With r²SCAN, we obtain for Na substituting for Sr (NaSr) (5-fold site) in orthorhombic HgSr2P2 (Cmc21) (5% Na-doped) a calculated widest gap near the Fermi level of 0.738 eV and a calculated gap between filled and empty levels of 0.000 eV. When In2Ge2O7 (C2/m) is measured, the volume is 12.73 Å³/atom (300 K, diffraction). Calculations on monoclinic indium digermanate with MACE-MPA-0 (machine-learned potential) yield a volume of 13.5 Å³/atom.